Computed values

| formula | symmetry | case | theory | remark | result | expt. |
|---|---|---|---|---|---|---|
| AlB₅N₆ | Amm2, no. 38 | under an applied pressure of 1.5 GPa | PBE+D3(BJ) | - | longest N–neighbour distance in the first coordination sphere 1.536 Å; (V − V_0)/V_0 -4.173 % | - |
| Tl₂PBr | P4/mmm, no. 123 | - | SevenNet-0 (machine-learned potential) | - | volume per atom 25.2 Å³/atom | - |
| Li2AuCl3 | P-3m1 | - | HSE | - | calculated E_gap 2.92 eV | - |
| palladium telluride (PdTe₂) | - | isolated sheet, -1% in-plane biaxial strain | HSE06@PBE | - | CBM depth below vacuum 3.72 eV | - |
| Re3B | Cmcm | - | PET-OMAD-S (machine-learned potential) | - | volume per atom 12.2 Å³/atom | volume 12.21 Å³/atom (diffraction) |
| A15 V₃Pb | - | under uniaxial strain of +1.6% in the [111] direction | GGA-PBE | - | lattice parameter along the a axis 5.022 Å; calculated density 9.441 g/cm^3; average nearest-neighbor distance 2.585 Å; smallest first-neighbour distance of vanadium 2.512 Å; longest V–neighbour distance in the first coordination sphere 3.135 Å; average transverse strain -0.746 % | unstrained V3Pb (A15, Pm-3n): a = 4.937 Å |
| ordered InP₀.₅Sb₀.₅ | R3̄m, no. 166 | - | LAK | - | DOS within ~0.2 eV of E_F 0.396 states/eV per atom; average Fermi velocity 8.459 10⁵ m/s | - |
| MnAuAl4 | I422 | +1.5% uniaxial strain along [001] | MACE-MPA-0 (machine-learned potential) | - | volume per atom 16.3 Å³/atom | - |
| Zr2GeSiO8 | R3m | - | MACE-MPA-0+D3(BJ) (machine-learned potential) | - | volume per atom 25.1 Å³/atom | - |
| intermetallic PdNi₃ | Cmmm, no. 65 | - | GGA-PBEsol | - | minimum optical phonon frequency ω_min at the Γ point (imaginary modes negative) 113.1 cm^-1 | - |
| CuAu-ordered Ga2AsSb | P-4m2 | - | GGA-PBEsol | - | bulk modulus B 59 GPa | - |
| Mg₂GeO₄ | P3̄m1, no. 164 | - | GGA-PBE | - | reciprocal of the direction-averaged inverse hole effective mass 4.615 m0 | - |
| tin silicide (Sn₇Si₅) | P3m1, no. 156 | ε = +2.4% along [112̄0], all other strain components zero | BLYP | doubtful: the k-mesh, or the interpolation on it, may be too coarse | DOS within ~0.4 eV of E_F 0.171 states/eV per atom | - |
| Sr3PBi | Pm-3m | - | PBE+D3(BJ) | - | G_VRH 23.78 GPa; Young's modulus (Voigt–Reuss–Hill average) 57.49 GPa; elastic constant C11 86.65 GPa; elastic constant C12 6.00 GPa; elastic constant C44 16.46 GPa; Hill-averaged Poisson ratio 0.209 | - |
| Ir₅NiGe₃Si₃ | Imm2, no. 44 | keeping the Co₅NiGe₃Si₃ lattice | GGA-PBEsol | - | calculated E_gap 0.00 eV | - |
| SnPbSi₂Ge₄ | I4̄, no. 82 | under biaxial strain of +2% in the (001) plane, other dimensions fixed | PET-OMat-S (machine-learned potential) | - | strain energy per atom 7.763 meV atom⁻¹; average in-plane stress (σ_xx + σ_yy)/2 (tensile > 0) 2.256 GPa | - |
| intermetallic ZrMn₄Al₈ | I4/mmm, no. 139 | under an applied pressure of 6 GPa | GGA-PBEsol | - | DOS within ~0.4 eV of E_F 0.620 states/eV per atom | - |
| barium strontium ruthenium oxide (BaSrRu₂O₆) | Fm3̄m, no. 225 | - | GGA-PBE | - | ΔE_f -1.87 eV/atom | - |
| intermetallic FePtNi₂ | C2/m, no. 12 | - | EAM (force field) | - | bulk modulus B 188 GPa | - |
| ordered Ge₁.₅Si₁.₅N₄ | Cc, no. 9 | - | CHGNet 0.3.0 (machine-learned potential) | - | volume per atom 11.7 Å³/atom | - |
| lead zirconium titanium oxide (Pb₃ZrTi₂O₉) | Pm, no. 6 | (010) biaxial strain, ε = +2% | GGA-PBEsol | - | volume per atom 13.5 Å³/atom | - |
| CdZnSSe | R3m, no. 160 | (0001) biaxial strain, ε = +1% | HSE06@PBE | - | calculated E_gap 1.55 eV | Cd0.5Zn0.5S0.5Se0.5 (wurtzite, P63mc): band gap 2.45 eV (film, 300 K, optical transmission) |
| scandium indium gallium oxide (Sc₂InGaO₆) | Cm, no. 8 | Cm ordered phase, 57% dissimilar pairs | HSE | doubtful: it includes the strain energy of another functional's geometry | energy difference ΔE with respect to the Cm arrangement having 29% dissimilar-atom pairs -32.32 meV atom⁻¹ | - |
| ordered Cd₀.₂₅Zn₀.₇₅S | P4̄3m, no. 215 | - | GGA-PBEsol | - | volume per atom 20.5 Å³/atom | - |